Au2SeO4 (I41/a) (no spin) was studied in DFT-PBE, where its ρ_calc equals 2.39 g/cm³ and its cohesive energy (E_coh) equals 3.23 eV atom⁻¹.
Within r2SCAN+U, MnPdF6 (Fm-3m) is found to have a ρ_calc of 3.77 g/cm³.
Within r2SCAN+rVV10, Cs4BiSbCl12 (R3m) is found to have a V/N of 31.6 Å³/atom.
NbReO4Cl4 (Amm2) was studied in r2SCAN+rVV10, where its theoretical minimum direct energy gap equals 2.07 eV.
Within r2SCAN+U, K4ScCr2F12 (Cm) is found to have a ρ_calc of 3.07 g/cm³ and an energy relative to competing phases of 40 meV atom⁻¹.
Within r2SCAN+rVV10, RbLaS2 (R-3m) is found to have a V/N of 30.4 Å³/atom. Measurements on it find a volume of 30.54 Å³/atom (293 K, diffraction).
ScFe3N (P4/mmm) was studied in DFT-r2SCAN (remark: the magnetic order is undecided), where its magnetic moment per atom equals 1.60 Bohr magnetons per atom.
Gd2CS (R-3m) was studied in DFT-PBE, where its magnetic moment per atom equals 0.00 Bohr magnetons per atom.